Calculated properties

We ran r2SCAN meta-GGA on AgAuCu₄ (C2/m, No. 12) and found that its volume is 13.5 Å^3/atom. When PdO2F5 (P1) is calculated with r2SCAN+D3(BJ), the a-axis length is 3.978 Å, the length of lattice vector b is 4.772 Å, the lattice parameter c is 6.180 Å, the mass density is 3.959 g/cm^3, the mean nearest-neighbour (NN) spacing is 1.730 Å and the min. F–1NN distance is 1.898 Å. When CuInSbS₄ (Imma, No. 74) is calculated with r2SCAN+D4, the theoretical band gap E_g is 0.00 eV. We ran DFT-LDA on BaZrNi₂Sb₂ (R3m, No. 160) and found that its DOS near E_F (about ±0.2 eV) is 0.349 states/eV per atom. We ran HSE06 hybrid DFT on Ba₃MgTa₂Se₉ (P3̄m1, No. 164) and found that its volume is 27.2 Å^3/atom. When PbGe₃ (P4̄m2, No. 115) ((110)-plane biaxial strain: +0.5%) is calculated with r2SCAN meta-GGA, the relative change in the (110) interplanar spacing is -0.446 %. We ran DFT-LDA on scheelite-type NaO₄I (I4₁/a, No. 88) ((001)-plane biaxial strain: -1%) and found that its volume is 12.8 Å^3/atom. Measurements on unstrained NaO4I (I41/a) find a volume of 14.18 Å³/atom (diffraction). We ran r2SCAN+rVV10 on AgPbOBr (P4/nmm, No. 129) (external pressure of 2 GPa) and found that its a-axis length is 3.896 Å, its lattice parameter c is 12.74 Å, its mass density is 7.060 g/cm^3, its mean nearest-neighbour (NN) spacing is 2.529 Å, its min. O–1NN distance is 2.295 Å and its maximum first-shell bond length around oxygen is 2.295 Å.